DFT results

vdW-DF-C09 predicts that the (110) surface of Ti-Cr-Co compound Ti<sub>2</sub>CrCo in Fm-3m (4.2 Å thick film) has a work function Φ of 3.90 eV.
hybrid DFT (HSE06) predicts that Ti<sub>2</sub>N<sub>2</sub>Se in C2/m has an average DOS within approximately ±0.4 eV of the Fermi level of 0.074 states/eV per atom.
HISS gives a nanosheet of TiV<sub>2</sub>Se<sub>6</sub> (titanium vanadium selenide) in C2/m (number of layers: 1) (remark: doubtful: the cells may be in different spin or electronic states, so their differences needn't come from the stated change) a net magnetization of 0.29 μB/atom.
DFT (PBEsol) predicts that Ca<sub>2</sub>SnO<sub>4</sub> (calcium tin oxide) in I4/mmm has an average volume per atom of 13.7 A^3/atom. In the lab, Ca2SnO4 (Pbam) shows a volume of 13.02 Å³/atom (diffraction).
hybrid DFT (HSE06) gives Rb<sub>2</sub>KAs (rubidium potassium arsenide) in P6<sub>3</sub>/mmc a theoretical minimum direct band gap of 0.580 eV.
EAM (force field) gives the Mg-Ni compound MgNi<sub>5</sub> in Cmmm (remark: without LO-TO splitting) a highest optical phonon frequency at Γ of 393 cm^-1.
HSE12 gives the Ti-Ru-Pt-Al compound Ti<sub>2</sub>Ru<sub>4</sub>PtAl<sub>3</sub> in R3m a theoretical VBM–CBM gap of 0.00 eV.
DFT (PBEsol) predicts that the (100) surface of HgSe (mercury selenide) in Pmmn (10.8 Å thick film) has a specific surface energy of 0.20 J/m2.